Ba3SrN4I2 in P1
functional: HSE
formation enthalpy: -1.01 eV per atom

cubic MgPtSn in F-43m
functional: DFT-LDA
volume: 20.2 Å3/atom

tetragonal GdVO4 in P4/nbm, uniaxial strain ∥ [110]: -3%, transverse dimensions constant
functional: GGA-PBEsol
remark: without LO-TO splitting
highest optical phonon frequency at Γ: 812 cm-1
measured: unstrained GdVO4 (I41/a): highest zone-centre phonon = 830 cm⁻¹ (Raman)

hexagonal YAu in P6_3/mmc
functional: DFT-LDA
DOS within ~0.2 eV of E_F: 0.633 states/eV per atom